Calculated properties

B2 NiMn
functional: AM05
volume: 11.8 Å³ per atom
experiment: volume = 13.23 Å³/atom (diffraction)

AlGa3Se4Te2 (Cm, monoclinic)
functional: r2SCAN
volume: 27.9 Å³ per atom

TiCu7 (Fm-3m)
functional: MS-B86bl
volume: 12.2 Å³ per atom

Ta2Co (I4/mcm, tetragonal), biaxial ε∥ = -2%, (110) plane
functional: r2SCAN
volume: 15.0 Å³ per atom
experiment: unstrained Ta2Co (I4/mcm): volume = 15.49 Å³/atom (diffraction)

ScAgSSe (Cm, monoclinic), biaxial ε∥ = -3%, (010) plane
functional: r2SCAN
volume: 20.1 Å³ per atom

Pd (Fm-3m, cubic), uniaxial [111] strain of +0.8%
functional: GFN1-xTB (tight binding)
volume: 15.8 Å³ per atom
experiment: unstrained Pd (Fm-3m): volume = 14.75 Å³/atom (diffraction)

YGe2 (I4/mmm, tetragonal)
functional: r2SCAN
volume: 23.3 Å³ per atom

CrN (I4/mmm)
functional: r2SCAN
volume: 9.0 Å³ per atom
experiment: CrN (Fm-3m): volume = 8.92 Å³/atom (diffraction)

MgNiPd2 (P4/mmm, tetragonal)
functional: r2SCAN
volume: 13.9 Å³ per atom

Pb6CdSe7 (I4/mmm)
functional: PBEsol
volume: 27.6 Å³ per atom

Mg2Zn4Se4STe (P1, triclinic)
functional: r2SCAN
volume: 24.3 Å³ per atom

CrB-type NbB
functional: LDA
volume: 11.2 Å³ per atom
experiment: volume = 11.39 Å³/atom (diffraction)